{"formula": "InNaO₂", "sg": "R3̄m", "case": "on the r2SCAN structure", "experimental value": "band gap 3.85 eV (powder, diffuse reflectance)", "xc": "LAK", "calculated minimum direct band gap [eV]": 3.00}
{"formula": "W10O29", "sg": "P2/m", "experimental value": "a = 12.08, b = 3.782, c = 23.62 Å (polycrystal, powder X-ray diffraction, on the paper's own axes)", "xc": "GGA-PBE", "a-axis length [angstrom]": 12.172, "b lattice parameter [angstrom]": 3.807, "cell parameter along the c axis [angstrom]": 23.892, "∠(a, c) [deg]": 94.35}
{"formula": "CrB", "sg": "Cmcm", "xc": "vdW-DF-cx", "magnetic moment per atom [Bohr magnetons per atom]": 0.0}
{"formula": "Ti2AlC MAX phase", "sg": "P63/mmc", "experimental value": "bulk modulus 144 GPa (MAX phase)", "xc": "LDA", "incompressibility [GPa]": 153}
{"formula": "SnGa₄Se₇", "sg": "Pc", "experimental value": "band gap 2.55 eV (monoclinic, single crystal)", "xc": "OFR2", "calculated minimum direct band gap [eV]": 1.93}
{"formula": "MnBaF₄", "sg": "Cmc2₁", "xc": "optB86b-vdW", "remark": "in its own antiferromagnetic order", "magnetic moment per atom [Bohr magnetons per atom]": 0.0}
{"formula": "TlAsSe₂", "sg": "P2₁/c", "xc": "RPBE", "remark": "it relaxed far from the starting structure", "formation energy [eV atom⁻¹]": -0.2}
{"formula": "SbAs", "sg": "R3m", "xc": "HSE06, corrected for spin-orbit coupling", "formation energy [eV atom⁻¹]": 0.0}
{"formula": "BiTeCl", "sg": "P63mc", "experimental value": "a = 4.241 Å", "xc": "r²SCAN", "a-axis length [angstrom]": 4.286, "cell parameter along the c axis [angstrom]": 13.046}
{"formula": "Y3Ga5O12", "sg": "Ia-3d", "experimental value": "refractive index 1.93 (single crystal, at 633 nm)", "xc": "GGA-PBE", "remark": "of the electrons alone, at long wavelengths", "refraction index": 2.04, "n_max − n_min": 0.000}
{"formula": "CuBaSeF", "sg": "P4/nmm", "xc": "optB86b-vdW", "volume per atom [Å³/atom]": 20}
{"formula": "rock salt HfC", "experimental value": "a = 4.64 Å (powder, X-ray diffraction)", "xc": "HSE", "a-axis length [angstrom]": 4.641}
{"formula": "V₂Ba₂Te₂O₁₁", "sg": "P2₁/m", "xc": "r2SCAN0", "calculated band gap [eV]": 5.7}
{"formula": "demicheleite-(Br) (BiSBr)", "case": "on the r2SCAN+rVV10 structure", "experimental value": "band gap 1.88 eV (SbSI type)", "xc": "DD-RSH-CAM with spin-orbit coupling", "calculated band gap [eV]": 2.3}
{"formula": "filled skutterudite Fe₄LaSb₁₂", "xc": "rev-vdW-DF2", "volume per atom [Å³/atom]": 23}
{"formula": "CsGeI3", "sg": "R3m", "xc": "RPBE", "remark": "it relaxed far from the starting structure", "formation energy [eV atom⁻¹]": -0.9}
{"formula": "Sc₂Cu₂Sr₃O₅S₂", "sg": "I4/mmm", "experimental value": "optical gap 3.1 eV (polycrystal, direct, bulk sample)", "xc": "vdW-DF3-opt2", "calculated minimum direct band gap [eV]": 1.84}
{"formula": "CrCl3", "sg": "C2/m", "experimental value": "CrCl3 (hexagonal): ordered moment 2.7 μB (for Cr, neutron diffraction)", "xc": "BEEF-vdW", "spin contribution to the Cr magnetic moment [Bohr magnetons]": 2.75}
{"formula": "zircon-type ZrSiO₄", "experimental value": "static permittivity 12 (tetragonal)", "xc": "GGA-PBE", "εs": 14}
{"formula": "inverse spinel In₂MgS₄", "sg": "Imma", "case": "on the r2SCAN structure", "xc": "r2SCAN with independent particles and HSE06's gap, where absorption reaches 1 per μm", "calculated optical bandgap [eV]": 2.17}
{"formula": "wurtzite-derived BeSiN₂", "xc": "MS2", "calculated band gap [eV]": 5.6}
{"formula": "rhodochrosite (MnCO₃)", "experimental value": "C11 224 GPa (Brillouin scattering), C12 93 GPa (Brillouin scattering), C13 76 GPa (Brillouin scattering)", "xc": "RPBE", "aggregate shear modulus [GPa]": 35.6, "orientation-averaged Young's modulus [GPa]": 93.6, "aggregate Poisson's ratio": 0.313, "elastic stiffness c11 [GPa]": 163, "elastic stiffness c12 [GPa]": 73.4, "elastic stiffness c13 [GPa]": 50.4}
{"formula": "half-Heusler SnPdHf", "experimental value": "volume 20.83 Å³/atom (diffraction)", "xc": "BLYP", "volume per atom [Å³/atom]": 22}
{"formula": "fluorite-type In₂Au", "experimental value": "volume 22.91 Å³/atom (diffraction)", "xc": "PBE0", "volume per atom [Å³/atom]": 24}
{"formula": "NiLaO₂", "sg": "P4/mmm", "experimental value": "a = 3.958, c = 3.363 Å (infinite-layer tetragonal, 300 K, powder XRD)", "xc": "r2SCAN+rVV10", "a-axis length [angstrom]": 3.944, "cell parameter along the c axis [angstrom]": 3.343}
{"formula": "CoPS₃", "sg": "C2/m", "xc": "B3LYP", "remark": "it relaxed far from the starting structure", "calculated minimum direct band gap [eV]": 2.99}
{"formula": "OsSb2", "sg": "Pnnm", "experimental value": "volume 21.26 Å³/atom (diffraction)", "xc": "HSEsol", "volume per atom [Å³/atom]": 21}
{"formula": "rutile MgF₂", "case": "on the r2SCAN structure", "experimental value": "band gap 12.0 eV", "xc": "G0W0 from PBE", "calculated band gap [eV]": 12.1}
{"formula": "β-AgI", "sg": "P63mc", "case": "on the r2SCAN+rVV10 structure", "experimental value": "band gap 2.8 eV", "xc": "PBE0", "calculated band gap [eV]": 3.2}
{"formula": "Cr₅Ge₃", "sg": "I4/mcm", "xc": "GGA-PBE", "formation energy [eV atom⁻¹]": 0.0}
{"formula": "sigma-AlTa₂", "experimental value": "formation enthalpy -34.2 kJ/mol (298 K, Knudsen effusion mass spectrometry)", "xc": "PET-MAD (a learned potential that was trained on r2SCAN), at its own relaxed structure and not DFT's", "formation energy [eV atom⁻¹]": -0.3}
{"formula": "InYBa₂Se₅", "sg": "Cmc2₁", "experimental value": "band gap 2.31 eV (powder, diffuse reflectance)", "xc": "HSE06+D3", "calculated band gap [eV]": 2.1}